Ni4Ag5Sn3 (#156), P = 1.5 GPa / GGA-PBEsol / change in volume: -1.119 %
wurtzite AlAs (#186), keeping the GaAs lattice / PET-OMAD-S (machine-learned potential) (remark: without LO-TO splitting) / highest zone-center phonon: 357 cm-1 [measured: unstrained AlAs (zinc blende, F-43m): highest zone-centre phonon 363 cm⁻¹ (Raman)]